Q: What does r2SCAN+U give for FeSiO3 (space group Pbca)?
A: The calculated E_g (direct) is 2.66 eV.

Task: estimate the HSE06 hybrid DFT result for ilmenite-type ZnGeO3.
Answer: calculated E_g (direct) 4.56 eV

Task: estimate the HSE06 hybrid DFT result for Li4Be3O5 (space group No. 5).
Answer: calculated E_g (direct) 7.69 eV

Q: What does r2SCAN+rVV10 give for In3SbS4 (space group No. 2)?
A: The calculated E_g (direct) is 1.27 eV.

Task: estimate the HSE06 hybrid DFT result for ordered Mg0.75Zn0.25S (space group No. 215).
Answer: calculated E_g (direct) 4.10 eV

Q: What does HSE06 hybrid DFT give for MgAl2Se4 (space group Pm)?
A: The calculated E_g (direct) is 2.13 eV.

Task: estimate the r2SCAN+U+rVV10 result for BiNi2AlO6 (space group No. 165).
Answer: calculated E_g (direct) 1.27 eV

Q: What does r2SCAN+rVV10 give for ScSb3Te6 (space group C2/m)?
A: The calculated E_g (direct) is 1.08 eV.

Q: What does HSE06 hybrid DFT give for Fe6Ta4O19 (space group No. 162)?
A: The calculated E_g (direct) is 3.65 eV, the mass density is 5.27 g/cm3 and the decomposition energy ΔE_d (compound minus competing phases) is 158 meV per atom.

Q: What does HSEsol give for Be4Ge5Sb6Se (space group No. 216)?
A: The calculated E_g (direct) is 0.52 eV, the mass density is 5.37 g/cm3 and the decomposition energy ΔE_d (compound minus competing phases) is 34 meV per atom.

Task: estimate the r2SCAN meta-GGA result for GeRuO4 (space group P21/c).
Answer: calculated E_g (direct) 0.93 eV

Q: What does HSE06 hybrid DFT give for Cd2TeSe (space group I-42d)?
A: The calculated E_g (direct) is 1.47 eV.

Q: What does r2SCAN+rVV10 give for CuHg3AlO5 (space group P21)?
A: The calculated E_g (direct) is 1.25 eV.

Q: What does r2SCAN+rVV10 give for CsCuPoTe3 (space group No. 19)?
A: The calculated E_g (direct) is 0.75 eV.

Task: estimate the HSE06 hybrid DFT result for DyVO4 (space group No. 60) (remark: 4f levels left out).
Answer: calculated E_g (direct) 4.44 eV
When DyVO4 (I41/amd) is measured, the optical gap is 3.72 eV (roughly, at an unstated temperature, by diffuse reflectance, on a polycrystal).

Q: What does HSE06 hybrid DFT give for Zn3CoO4 (space group P3m1)?
A: The calculated E_g (direct) is 2.05 eV, the mass density is 5.54 g/cm3 and the decomposition energy ΔE_d (compound minus competing phases) is 3 meV per atom.